MnGa₄ (space group R-3m, #166); r²SCAN; density of states within about 0.4 eV of the Fermi level 0.240 states/eV per atom; largest spin moment on one atom 1.765 μB [measured: MnGa4 (cubic PtHg4 type, Im-3m): ordered moment = 0.8 μB (for Mn, 1.5 K, neutron powder diffraction)]
Tl2ZnSnSe4 (space group I-42m), Cd substituting for Zn, 1 in 4; r2SCAN+SOC; substitution energy 0.1 eV